Computed values

When RuSiP3O11 (space group R-3c) is calculated with r2SCAN meta-GGA, the volume is 12.2 Å³ per atom. When Cs5Nb2S4Cl9 (space group Immm) is calculated with r2SCAN+rVV10, the volume is 30.1 Å³ per atom. We ran r2SCAN meta-GGA on KPrO2 (space group R-3m) and found that its volume is 18.2 Å³ per atom. Experiment gives it a volume of 17.83 Å³/atom (diffraction). When HfZrGa (space group Fmmm) is calculated with r2SCAN meta-GGA, the volume is 19.9 Å³ per atom. We ran r2SCAN+U on elpasolite (NH4)2NaCrF6 and found that its volume is 8.5 Å³ per atom. When CsBa2Cr2F11 (space group I4/mmm) is calculated with r2SCAN+U, the volume is 17.2 Å³ per atom. As measured, CsBa2Cr2F11 (I4/mmm) has a volume of 17.24 Å³/atom (293 K, diffraction). We ran r2SCAN+rVV10 on paraelectric SbSI (space group Pnma) and found that its volume is 30.1 Å³ per atom. As measured, it has a volume of 29.73 Å³/atom (diffraction). When NaFeF3 (space group Cmcm) is calculated with r2SCAN+U, the volume is 11.7 Å³ per atom. As measured, NaFeF3 (Cmcm) has a volume of 11.95 Å³/atom (300 K, diffraction). We ran r2SCAN meta-GGA on MgCN2 (space group P63/mmc) and found that its volume is 10.9 Å³ per atom. We ran r2SCAN+rVV10 on LiTi3Se6 (space group P-3m1) and found that its volume is 20.6 Å³ per atom. When 9R-CsNiF3 is calculated with r2SCAN+U, the volume is 16.2 Å³ per atom. Experiment gives CsNiF3 (P63/mmc) a volume of 17.60 Å³/atom (diffraction). When BiS (space group P-3m1) is calculated with r2SCAN+rVV10, the volume is 27.6 Å³ per atom. We ran r2SCAN meta-GGA on NdPdP (space group P63/mmc) and found that its volume is 20.2 Å³ per atom. Measurements on it find a volume of 19.54 Å³/atom (293 K, diffraction). We ran r2SCAN meta-GGA on Ag6VF12 (space group R-3) and found that its volume is 14.9 Å³ per atom. When CuSb2F12 (space group P-1) is calculated with r2SCAN+rVV10, the volume is 12.7 Å³ per atom. When tetragonal CsAuCl3 perovskite (space group I4/mmm) is calculated with r2SCAN+rVV10, the volume is 29.1 Å³ per atom. In the lab, CsAuCl3 (I4/mmm) shows a volume of 30.49 Å³/atom (diffraction). We ran r2SCAN meta-GGA on α-Cu(NO3)2 and found that its volume is 13.1 Å³ per atom. Measurements on it find a volume of 12.92 Å³/atom (diffraction). When diamond-cubic Ge (space group Fd-3m) is calculated with r2SCAN meta-GGA, the volume is 22.8 Å³ per atom. Experimentally, it has a volume of 22.64 Å³/atom (298 K, diffraction). When BiPtSe (space group P213) is calculated with r2SCAN meta-GGA, the volume is 22.9 Å³ per atom. When Pt2SnSe6 (space group C2/m) is calculated with r2SCAN+rVV10, the volume is 23.5 Å³ per atom. When GdCr3(BO3)4 (space group R32) is calculated with r2SCAN+U, the volume is 9.8 Å³ per atom. We ran r2SCAN+rVV10 on UO2Br (space group Cmcm) and found that its volume is 20.7 Å³ per atom. In the lab, it shows a volume of 20.63 Å³/atom (diffraction). When TlSmSe2 (space group R-3m) is calculated with r2SCAN+rVV10, the volume is 29.6 Å³ per atom. When NiRh2Se4 (space group C2/m) is calculated with r2SCAN meta-GGA, the volume is 18.4 Å³ per atom. Measurements on NiRh2Se4 (C2/m) find a volume of 17.74 Å³/atom (diffraction).